First-principles data

1. TaAg3Zn2 (P4/mmm): GGA-PBEsol lowest optical phonon at the zone centre (negative if imaginary) 61.18 cm⁻¹, resistivity from phonons at 300 K (in the basal plane) 8.873 μΩ cm, resistivity from phonons at 300 K (along c) 18.76 μΩ cm, electron-phonon coupling constant λ 0.398, electrons' mean free path at 300 K 10.48 nm
2. orthorhombic barium strontium calcium selenide (BaSr$_{2}$CaSe$_{4}$) (Cmmm): r²SCAN lowest optical phonon at the zone centre (negative if imaginary) 64.99 cm⁻¹, mean electronic relative permittivity 4.846, long-wavelength refractive index (mean over directions) 2.201
3. tetragonal strontium lead oxide (Sr$_{4}$PbO$_{5}$) (I4): DFT-LDA calculated smallest direct gap 3.040 eV
4. Cu2TeBr6 (R-3), +1.2% uniaxial strain along [1-100]: r2SCAN+D3(BJ) calculated smallest direct gap 1.410 eV
5. rock-salt SrSe (Fm-3m), -3.6% biaxial strain parallel to (001): r2SCAN+D3(BJ) volume 28.4 Å³ per atom; vs expt.: unstrained SrSe (Fm-3m): volume = 30.23 Å³/atom (diffraction)
6. rhombohedral indium gallium phosphide (In$_{5}$Ga$_{2}$P$_{7}$) (R3m): PBE0 calculated band gap 2.08 eV
7. cubic Cd-La-Y compound Cd$_{4}$LaY (F-43m): r²SCAN formation energy -0.36 eV per atom
8. hexagonal scandium nitride (Sc$_{2}$N) (P6$_{3}$mc): MACE-MPA-0 (machine-learned potential) volume 16.3 Å³ per atom
9. trigonal La$_{2}$SeSHF (P3m1), superlattice with 1/1 periodicity: SCAN hole mass (harmonic mean over directions) 1.401 m_e
10. Cd3Hg2SSe4 (R3m): BEEF-vdW volume 30.3 Å³ per atom
11. trigonal Sn$_{2}$HfS$_{4}$Se$_{2}$ (P-3m1): HSE calculated smallest direct gap 2.018 eV
12. cubic barium zirconium titanium sulfide (Ba$_{2}$ZrTiS$_{6}$) (Fm-3m): MACE-MPA-0 (machine-learned potential) shear modulus (Hill average) 33.35 GPa, Young's modulus (Hill average) 85.07 GPa, elastic constant C11 116.9 GPa, elastic constant C12 36.29 GPa, elastic constant C44 29.39 GPa, Poisson's ratio (Hill average) 0.276